Simulation summary

Formula; Symmetry; Case; Theory; Volume [Å³ per atom]; experiment
magnesium copper vanadium oxide MgCuVO4; Cmcm; -; MS0; 11.0; -
In2Ga2As3Sb; P3m1; pressure: 1 GPa; r2SCAN+D3(BJ)-ATM; 26.4; -
SrPt2Zn3 intermetallic; P6/mmm; -; HSE06; 18.7; -
Zn3InAlSeS5; R3; -; PET-OMat-S (machine-learned potential); 22.7; -
In2GaAsSb2; Cm; -; PBEsol; 23.9; -
CaCu2Al3; P6/mmm; -; vdW-DF2; 18.4; -
Zn2SnSe4; I-4; -; SevenNet-l3i5+D3(BJ) (machine-learned potential); 25.0; -
Sc2SiSe; C2/m; -; PET-OMat-S (machine-learned potential); 20.7; -
Mg2RuPtCu4 intermetallic; I4/mmm; -; SevenNet-l3i5 (machine-learned potential); 14.0; -
γ-GaSe; R3m; +1.6% axial strain in the [1-100] direction; HSE06+D3; 25.3; unstrained GaSe (P63/mmc): volume 24.24 Å³/atom (diffraction)
Ba2Cd2O2SeTe; P3m1; -; r²SCAN; 26.9; -
cristobalite-type PNO; I212121; -; HSE06; 12.7; -
TaVNi6 intermetallic; Cmmm; +3% axial strain in the [100] direction; HSE06; 11.5; -
Sr2HfAlO6; Fm-3m; -; LDA; 11.8; -
B5N3P2; Imm2; -; r²SCAN; 8.0; -
Fe7Al2 intermetallic; P-3m1; pressure: 9 GPa; PBEsol; 10.8; -
barium strontium platinum oxide BaSrPt2O6; Amm2; -; PBEsol; 12.9; -
SrCa3Rh intermetallic; Pm-3m; -; r²SCAN; 36.1; -
yttrium lutetium gallium boride Y3LuGa3B; Cm; -; PBEsol; 21.0; -
Cd7S4TeSe2; Cm; -; HSE06; 27.7; -
ScCdPt4 intermetallic; F-43m; -; mBEEF; 16.8; -
tantalum indium selenide TaInSe2; P-6m2; -; r²SCAN; 23.9; -
MnPtNi4 intermetallic; P2/m; -; r²SCAN; 11.9; -
MnB; Cmcm; -; SCAN+rVV10; 8.2; MnB (Pnma): volume 8.58 Å³/atom (diffraction)